NaBaP (space group P-62m, #189) by r2SCAN+SOC → enthalpy of formation -0.98 eV/atom
Ga4PN3 (space group P-43m, #215) by PBEsol → mixing energy relative to GaP and GaN in the F-43m structure 206.5 meV/atom
La3InN (space group P4/mmm), under -1.2% of biaxial strain in the (001) plane by PBEsol → N(E) within ~0.4 eV of EF 0.551 states/eV per atom
AlBAs2 (space group R3m), neutral As vacancy (next to 1 B), 28-atom cell, from the pure elements by LDA → defect formation energy 1.44 eV
(11-20)-oriented NaSbTe2 surface (space group R-3m, #166), 8.7 Å slab by PBE0@PBE → calculated Eg^dir 2.216 eV [experiment: bulk NaSbTe2 (alloy, Fm-3m): band gap 0.47 eV]
VMoCo2Si2 (space group P-4m2, #115), neutral Co on the vanadium site (Co_V), 24-atom supercell by PBE → net spin magnetization integrated over the cell 2.614 μ_B, maximum local spin moment 1.734 μ_B
HfS2, neutral Hf-site vacancy (V_Hf) in a sheet, 36-atom supercell by PBE → electron affinity 5.07 eV
CaZn2As2 (space group P-3m1), (11-20) surface, 4.2 Å film by PBE+D3 (remark: doubtful: it includes the strain energy of another functional's geometry) → surface energy 0.80 J m-2
Sn2GeSi3N8 (space group Pm, #6) by PET-MAD-S 1.6+D3(BJ) (machine-learned potential) → enthalpy of formation -0.53 eV/atom
(110)-oriented CsCl-type LaZn surface, 13.3 Å slab by r²SCAN → N(E) within ~0.2 eV of EF 0.899 states/eV per atom
antiperovskite Sr3PbO (space group Pm-3m) by LAK → V/N 28.7 A^3/atom [experiment: volume 27.32 Å³/atom (diffraction)]
Ga5PAs4 (space group R3m), (11-20) surface, 6.0 Å film by HSE06+D3(BJ) → IP 5.48 eV